Computed values

At the rev-vdW-DF2 level, CdSn2S3 (Cmcm, no. 63) shows an electronic density of states near the Fermi level (within about 0.4 eV) of 0.088 states/eV per atom and a ΔE vs. I4/mmm order of 1.658 meV atom⁻¹. According to r2SCAN+SOC, Hf2RuAl3 (P6_3/mmc, no. 194) has an electronic density of states near the Fermi level (within about 0.4 eV) of 0.665 states/eV per atom. At the HSE06+D3(BJ) level, C8H6N2O2Te4 (P-1, no. 2) shows an electronic density of states near the Fermi level (within about 0.4 eV) of 0.058 states/eV per atom. At the HSE06 hybrid DFT level, UIr (P2_1/c, no. 14) (+3% uniaxial strain along [010]) shows an electronic density of states near the Fermi level (within about 0.4 eV) of 0.596 states/eV per atom, a spin polarisation near the Fermi level of 21.99 % and a highest spin moment of any atom of 1.855 μ_B. Experiment gives unstrained UIr (P21/c) an ordered moment of 0.6 μB (for U).